According to PBEsol, ordered AgIn0.5Ga0.5O2 [R-3m] (SL with (m, n) = (1, 1)) has an elastic tensor component C44 of 13.13 GPa and a Poisson's ratio (Voigt–Reuss–Hill average) of 0.377. According to HSE06, chalcopyrite AgGaSe2 [I-42d] (+2.4% uniaxial strain along [110]) has a lowest zone-centre optic mode frequency (negative when imaginary) of 30.11 cm-1. According to HISS, Ni3Sn-type Ni3In ((11-20)-plane biaxial strain: +4.5%) (remark: doubtful: the cell isn't fully relaxed) has an average DOS within approximately ±0.2 eV of the Fermi level of 0.325 states/eV per atom, a spin polarization ratio near the Fermi energy of -6.36 %, a highest spin magnetic moment among all atomic sites of 0.970 Bohr magnetons, a strain energy of 59.39 meV per atom and a mean in-plane stress σ∥ (positive = tensile) of 8.391 GPa. According to r2SCAN, MgSnP2O8 [C2/m] ((100)-plane biaxial strain: -0.5%) has a cell length a of 7.942 Å, a lattice constant b of 5.239 Å, a cell length c of 6.525 Å, a crystallographic density Dx of 4.074 g/cc, an average nearest-neighbor distance ⟨dNN⟩ of 1.606 Å and a minimum first-shell coordination distance d_min of Mg of 1.965 Å. According to LDA, NbNi2Ag [P4/mmm] has an average DOS within approximately ±0.2 eV of the Fermi level of 0.787 states/eV per atom and an average Fermi velocity of 3.692 10⁵ m/s. At the vdW-DF3-opt1 level, ordered Ge0.875Si0.125 [Cm] shows an average volume per atom of 22.5 Å3/atom. At the PBEsol level, MgTi2Sn [P4/mmm] shows a Debye temperature ΘD from the average sound velocity of 411.6 K. According to PBEsol+SOC, TaTiCN [P-6m2] has a total magnetic moment per atom of 0.05 μB/atom. At the HSE06 level, ordered RuGa0.5Al0.5 [Fm-3m] shows a theoretical energy band gap of 0.00 eV. According to r2SCAN, ordered In0.25Al0.75P0.5Sb0.5 [P3m1] has a ΔEf of -0.35 eV atom⁻¹. At the SevenNet-0 (machine-learned potential) level, ZrIrCu [Cmcm] (at 5 GPa) (remark: without LO-TO splitting) shows a top zone-centre optical mode of 208 cm-1. According to PBEsol, Au2In [Cmcm] (on the lattice of Li2In) has an average DOS within approximately ±0.2 eV of the Fermi level of 0.261 states/eV per atom, a directionally averaged bare plasma frequency of 7.800 eV and a (ρλ)_avg over directions of 10.28 10⁻¹⁶ Ω m². According to r2SCAN, ordered Mg0.25Cd0.25Hg0.5Se [Pm] (remark: without LO-TO splitting) has a top zone-centre optical mode of 274 cm-1. At the GW (G0W0 from r2SCAN) level, SrSi2-type BaSi2 (+0.5% [001] uniaxial strain) (remark: doubtful) shows a theoretical Eg (direct) of 0.335 eV. In experiments on BaSi2 (Pnma), the smallest direct gap is 1.39 eV (film, 500 nm, 295 K, direct absorption edge from photocurrent spectrum). According to r2SCAN, LaPtSbO6 [P312] ((0001)-plane biaxial strain: +0.8%) has an average volume per atom of 14.0 Å3/atom. At the HSE06 level, ordered Zn0.2Cd0.2Hg0.6S0.2Te0.8 [Cm] shows an effective mass of electrons of 0.05 m0. According to MACE-MPA-0 (machine-learned potential), CaSc2SnO6 [R3] has an isotropic shear modulus μ (Hill approximation) of 68.75 GPa, a VRH Young's modulus of 178.2 GPa, an elastic tensor component C11 of 257.4 GPa, an elastic tensor component C12 of 119.1 GPa, an elastic tensor component C13 of 88.74 GPa and an elastic tensor component C33 of 213.8 GPa. According to r2SCAN, ZrSi2 [P6/mmm] has a ρ0λ within the basal plane of 8.174 10⁻¹⁶ Ω m², a (ρλ)_c of 8.232 10⁻¹⁶ Ω m² and an energy relative to the Cmcm phase of 364.6 meV per atom. According to PET-OMat-S (machine-learned potential), Co2AlGe2 [P-3m1] ((0001) plane strained biaxially by +2%, remaining dimensions unchanged) has a strain energy of 9.401 meV per atom and a mean in-plane stress σ∥ (positive = tensile) of 5.186 GPa. According to LDA, Ti2Ir2NiCuAl2 [P-4m2] has an average volume per atom of 13.3 Å3/atom. At the EV93 level, BaPdF6 [Fm-3m] shows a theoretical energy band gap of 2.33 eV. At the MACE-MPA-0+D3(BJ) (machine-learned potential) level, ScZrTaO6 [P42nm] ((001)-plane biaxial strain: -1.2%) shows a strain energy of 3.862 meV per atom and a mean in-plane stress σ∥ (positive = tensile) of -4.218 GPa. At the PBEsol level, MgAgCl3 [P-31m] (-1.2% biaxial strain in the (11-20) plane) (remark: without LO-TO splitting) shows a top zone-centre optical mode of 303 cm-1. At the WC level, Li2CdSiSe3Te [Cm] shows a theoretical Eg (direct) of 1.517 eV. At the r2SCAN level, Ba2MgF6 [I4/mmm] ((001)-plane biaxial strain: -0.75%) shows a theoretical energy band gap of 7.54 eV. According to SevenNet-l3i5 (machine-learned potential), HfMo2SiC4 [P3m1] (remark: doubtful: it relaxed to a cell whose proportions differ from the given one's by over 8%) has an average volume per atom of 13.1 Å3/atom. At the PBEsol level, BaMgAu2Zn [F222] shows an average DOS within approximately ±0.4 eV of the Fermi level of 0.458 states/eV per atom. According to PET-MAD-S 1.6 (machine-learned potential), YAlO3 [R-3c] (+2.4% biaxial strain in the (0001) plane) has an average volume per atom of 10.5 Å3/atom. Measurements on unstrained YAlO3 (P63/mmc) find a volume of 12.34 Å³/atom (diffraction). According to HSE06, Nb2O5 [Fdd2] has a theoretical energy band gap of 5.51 eV. As measured, Nb2O5 (U3O8 type) has a band gap of 3.3 eV. According to vdW-DF, Ag3H2F [I4/mmm] (remark: without LO-TO splitting) has a top zone-centre optical mode of 1503 cm-1. According to LDA (VWN), MnSeF [P3m1] has a theoretical energy band gap of 0.00 eV. According to r2SCAN, MgPb3SnSe5 [R3m] has a crystallographic density Dx of 7.063 g/cc, an average nearest-neighbor distance ⟨dNN⟩ of 2.976 Å, a cell length a of 4.239 Å, a cell length c of 52.55 Å and a ⟨dNN⟩ (Se site, 6-fold coordination) of 3.013 Å.